C36 ZrFe$_{2}$ / r2SCAN / ΔE$_{f}$ -0.20 eV/atom; vs expt.: ZrFe2 (Fd-3m): formation enthalpy = -75 kJ/mol, or -0.26 eV/atom
wurtz-stannite Ag$_{2}$CdSiS$_{4}$ / r²SCAN+rVV10 / magnetic moment 0.00 μ_B/atom
BaNi8As4 (space group I4/m), (301) surface, no spin / r2SCAN / γ$_{surf}$ 1.12 J/m^2
MnFe (space group Pmma), (001) surface / r2SCAN / γ$_{surf}$ 1.70 J/m^2
ordered AlAs$_{0.5}$P$_{0.5}$ (space group #122) / r²SCAN+rVV10 / atomic volume 21.5 Å3/atom
inverse spinel NiFe$_{2}$O$_{4}$ (space group #74) / r²SCAN+U / largest site-resolved magnetic moment 3.96 μB / μ$_{0M}$ 0.32 T; vs expt.: NiFe2O4 (inverse spinel, Fd-3m): ordered moment = 4.86 μB (for Fe, tetrahedral A site, neutron diffraction); NiFe2O4 (spinel, Fd-3m): saturation magnetisation = 0.339 T (298 K)
Cd3In2Se6 (space group R3) / r²SCAN+rVV10 / G 14 GPa / E 37 GPa
Ag$_{2}$PS$_{3}$ (space group #19) / HSE06 / atomic volume 22.5 Å3/atom; vs expt.: volume = 20.21 Å³/atom (diffraction)